SiTi(100) [Cmmm], 14.5 Å slab by RPBE -> E$_{vac}$ − E$_{F}$ 3.7 eV
NbSe$_{2}$ [P6$_{3}$/mmc], freestanding sheet, 2L by r2SCAN meta-GGA -> E$_{vac}$ − E$_{F}$ 5.7 eV; vs experimental value: NbSe2 (P63/mmc): work function = 5.9 eV
HfSe$_{4}$Ti, antimony-on-hafnium substitution (SbHf) in a sheet, 1-in-6 replacement by r2SCAN meta-GGA -> E$_{vac}$ − E$_{F}$ 5.8 eV
Al$_{9}$Rh$_{2}$, (001) surface slab, t ≈ 9 Å, outermost Al atoms replaced with Pt by revPBE -> E$_{vac}$ − E$_{F}$ 4.5 eV
TiC, (001) film, about 13 Å thick by DFT (PBE) -> E$_{vac}$ − E$_{F}$ 4.5 eV
AlBiW(100) [I4mm], 8.8 Å slab by DFT (PBE) -> E$_{vac}$ − E$_{F}$ 3.9 eV
alpha-MoSi$_{2}$(001), 11.7 Å slab by rVV10 -> E$_{vac}$ − E$_{F}$ 4.6 eV; vs experimental value: MoSi2 (I4/mmm): work function = 4.5 eV
TaW$_{2}$(001) [Fmmm], 6.8 Å slab by PW91 -> E$_{vac}$ − E$_{F}$ 4.6 eV
PSnSr(100) [P4/nmm], 8.6 Å slab by r2SCAN meta-GGA -> E$_{vac}$ − E$_{F}$ 3.4 eV
Si$_{4}$TiW(110) [F222], 8.1 Å slab by DFT (PBEsol) -> E$_{vac}$ − E$_{F}$ 4.4 eV
CSTl$_{2}$V(11$\bar{2}$0) [P$\bar{6}$m2], 6.9 Å slab by DFT (PBE) -> E$_{vac}$ − E$_{F}$ 3.4 eV
BaPb$_{3}$(0001) [R$\bar{3}$m], 14.3 Å slab by DFT (PBE) -> E$_{vac}$ − E$_{F}$ 2.8 eV
tetragonal WSi2 [I4/mmm], (001) surface, 7.8 Å film by DFT (PBEsol) -> E$_{vac}$ − E$_{F}$ 4.5 eV; vs experimental value: WSi2 (I4/mmm): work function = 4.7 eV (approximate mid-value of reported values)
WC-type NbN [P-6m2], (11-20) surface, 4.4 Å film by DFT (PBEsol) -> E$_{vac}$ − E$_{F}$ 3.9 eV; vs experimental value: NbN (phase not stated): work function = 3.92 eV
CK$_{4}$SeZn(11$\bar{2}$0) [R3m], 11.1 Å slab by DFT (PBEsol) (remark: doubtful) -> E$_{vac}$ − E$_{F}$ 1.5 eV
WMoN2 [P63/mmc], (11-20) surface, 5.6 Å film by DFT-LDA -> E$_{vac}$ − E$_{F}$ 4.6 eV